Simulation summary

ZrNbSb(100) surface (Pnma), 7.3 Å film; HSEsol; electron work function 2.81 eV
GeBi2S4 (R-3m); r²SCAN (remark: doubtful); hole eff. mass (directional harmonic avg.) 0.431 m₀
ZrTi2Nb6 (C2/m), (110) surface, 8.3 Å film; r²SCAN; surface formation energy 2.25 J/m^2
Sc5As4Se (C2/m), Bi incorporated on the As sublattice (Bi_As) (site 2 of 2), 1 in 12; MACE-MPA-0 (machine-learned potential); energy of substitution 1.99 eV
Sb2SeTe2 (P-1), sheet, 2 layers; PBEsol+D3(BJ); calculated smallest direct gap 0.428 eV; vs observed: bulk Sb2SeTe2 (alloy, R-3m): band gap = 0.42 eV (98 K, FTIR)
RbNaLiAsCl6 (R3); PBEsol (remark: doubtful); hole eff. mass (directional harmonic avg.) 4.776 m₀
Pb3SeTe2(010) surface (C2/c), 13.4 Å film; HSE06 (remark: doubtful: it includes the strain energy of another functional's geometry); surface formation energy 0.25 J/m^2
Ir4CuAl5 (P4/mmm), (110) surface, 4.2 Å film; r²SCAN; surface formation energy 2.10 J/m^2
Mo2AsS2 (P21/m); PBEsol; Debye temperature from elastic wave velocities 410.3 K
Y3Rh9Sn3Si2 (P-62m); HSE06; DOS within ~0.4 eV of E_F 0.188 states/eV per atom
Tl4InI5, (010) surface slab, about 10 Å thick, with Au for the outermost In; HSE06; IP 5.43 eV
Mg2Y3CrS8 (R-3m); TASK; maximum local spin moment 3.347 Bohr magnetons
BaAl3GaO7 (P63); MACE-MPA-0 (machine-learned potential); bulk modulus B 145 GPa
rubidium metavanadate (Pbcm); HSE06; calculated smallest direct gap 4.655 eV; vs observed: band gap = 3.1 eV (powder, 295 K, diffuse reflectance)
Ta3Mo(100) surface (I4/mmm), 4.6 Å film; LDA; electron work function 4.47 eV
ZrNb3C2N2(110) surface (P4/mmm), 8.9 Å film; PET-OMat-S (machine-learned potential); surface formation energy 1.05 J/m^2